Calculated properties

Q: What does SevenNet-l3i5 (machine-learned potential) give for substitutional N on the O site in Y₂CO (space group R3̄m, No. 166) (1 out of 7)?
A: The ΔE_sub is 3.3 eV.

Q: What does RPBE+D3 give for a neutral S-on-Cu antisite in Li5CuO2S (space group P4/mmm) (36-atom cell)?
A: The total spin magnetic moment of the cell is 1 Bohr magnetons and the highest spin moment of any atom is 0.281 Bohr magnetons.

Task: estimate the PBEsol result for the (001) surface of CoNiSi₂ (space group P2₁, No. 4) (slab thickness = 8.8 Å).
Answer: mean nearest-neighbour distance 2.290 Å, slab thickness d between the centres of the outermost atoms 7.361 Å and shortest interatomic contact 2.264 Å

Task: estimate the LDA result for moganite (SiO₂) (space group C2/c, No. 15).
Answer: cell volume per atom 12 Å3/atom
As measured, it has a volume of 12.67 Å³/atom (298 K, diffraction).

Q: What does PBEsol give for the (001) surface of RbLiF₂ (space group C2/c, No. 15) (slab thickness = 7.7 Å)?
A: The CBM depth below vacuum is 0.8 eV.

Q: What does PBE give for substitutional In on the W site in a sheet of WMoS₄ (1 out of 6)?
A: The workfunction is 5.5 eV.

Task: estimate the MACE-MPA-0 (machine-learned potential) result for a neutral vacant In site in InGaSe₂ (space group P4/mmm, No. 123) (32 atoms per supercell, pure elements as reference).
Answer: energy of formation 0.1 eV

Task: estimate the SevenNet-l3i5 (machine-learned potential) result for Y3GaO6 (space group R3).
Answer: cell volume per atom 14 Å3/atom